Simulation summary

## FeNi (space group P4mm, tetragonal)
r²SCAN results
density of states within about 0.4 eV of the Fermi level: 0.712 states/eV per atom
spin polarisation near the Fermi level: -59.54 %
largest spin moment on one atom: 2.921 μB
experimental value: Fe0.5Ni0.5 (alloy, Fm-3m): ordered moment 2.6 μB (for Fe, neutron diffraction and magnetometry)

## Al₂GeSiO₇ (space group Cm, monoclinic), (010) surface, 11.8 Å film
r²SCAN results
ionization potential: 7.47 eV

## Li2AgP (space group P63/mmc), (0001) surface, 19.0 Å film
revPBE results
density of states within about 0.2 eV of the Fermi level: 0.071 states/eV per atom

## Mo3Te2Se4, sheet
HSEsol results
remark: doubtful: it includes the strain energy of another functional's geometry
energy of mixing from MoTe2 and MoSe2 as such sheets: 8.274 meV/atom

## rutile VO2 (space group P42/mnm)
GGA-PBE results
volume: 10.0 Å³ per atom
experimental value: volume 9.77 Å³/atom (diffraction)

## WSnLi₂O₆ (space group R3, rhombohedral), lithium-site cadmium (site 1 of 2), 1 in 8
GGA-PBEsol results
substitution energy: 3.40 eV

## SiGe₅C₆ (space group P31m, trigonal)
GFN1-xTB (tight binding) results
mean electron mass: 0.40 electron masses

## CoGe₂ (space group P3̄m1, trigonal)
GGA-PBE results
density of states within about 0.2 eV of the Fermi level: 0.701 states/eV per atom
spin polarisation near the Fermi level: -15.40 %
largest spin moment on one atom: 0.319 μB

## BiPdHf (space group I4mm, tetragonal)
rev-vdW-DF2 results
volume: 22.4 Å³ per atom

## MgNi (space group Pm3̄m, cubic)
GGA-PBE results
density of states within about 0.2 eV of the Fermi level: 0.584 states/eV per atom
mean Fermi velocity: 4.138 10⁵ m/s

## hcp Co, (0001) surface, 9.9 Å film
PET-OMat-S (machine-learned potential) results
surface energy: 2.11 J/m²
experimental value: Co (β (HCP), P63/mmc): mean surface energy 2.1 J/m²

## TaNbP2 (space group Imm2), (100) surface, 9.9 Å film
GGA-PBEsol results
mean distance to the nearest neighbour: 2.465 Å
distance between the film's outermost nuclei: 8.397 Å
shortest distance between two atoms: 2.384 Å

## WSnO₄ (space group I4₁md, tetragonal), (110) surface, 9.5 Å film
GGA-PBEsol results
remark: doubtful: the cell isn't fully relaxed
surface energy: -0.32 J/m²

## LuYLa₂O₆ (space group P3m1, trigonal), (112̄0) surface, 3.8 Å film
GGA-PBE results
electron affinity: 1.64 eV

## PbO, 2D slab
GGA-PBE results
ionization potential: 4.50 eV

## TiO₂ (space group C222₁, orthorhombic), neutral oxygen vacancy (site 1 of 3), 36-atom cell, O-rich
GGA-PBE results
defect formation energy: 5.98 eV